Computed values

Q: What does r²SCAN give for Cu2LiNaS2 [Imm2]?
A: The electron effective mass is 0.19 m_e.

Q: What does PET-OMAD-S (machine-learned potential) give for AlTi2C [R-3m]?
A: The formation energy is -0.74 eV/atom.

Q: What does PET-OMat-S (machine-learned potential) give for ZnMg3Se4 [P-43m]?
A: The transverse speed of sound in a polycrystal is 2.265 km/s and the elastic Debye temperature is 254.7 K.

Q: What does SevenNet-0 (machine-learned potential) give for Al3Ga2O8 [C2/m] (under biaxial strain of +2% in the (010) plane) (remark: without LO-TO splitting)?
A: The highest zone-center phonon is 689 cm-1.

Task: estimate the PBEsol result for Sn4Ge2Si3C3 [Cm].
Answer: volume 19.4 Å³/atom

Task: estimate the G0W0+BSE result for RbScO2 [P63/mmc] (at 1.5 GPa).
Answer: binding energy of the lowest direct exciton 0.585 eV and refractive index at 589 nm with excitons 2.026

Q: What does r²SCAN give for HfHgLaP3 [P2_1/m]?
A: The volume is 21.9 Å³/atom.

Task: estimate the AM05 result for LaHf2Ga2 [I4/mmm].
Answer: formation energy -0.38 eV/atom

Q: What does optPBE-vdW give for Li4K2PSb [Pmm2] (remark: without LO-TO splitting)?
A: The highest zone-center phonon is 444 cm-1.

Task: estimate the HSE06 result for Hg3ZnSe2Te2 [R3m].
Answer: formation energy -0.37 eV/atom

Task: estimate the PET-OMat-S+D3(BJ) (machine-learned potential) result for CdI2-type tin diselenide (ε_[11-20] = +1.5%, uniaxial).
Answer: volume 25.3 Å³/atom
In the lab, unstrained SnSe2 (P-3m1) shows a volume of 25.64 Å³/atom (diffraction).

Task: estimate the LDA result for Pb2Fe [Fmmm].
Answer: volume 20.2 Å³/atom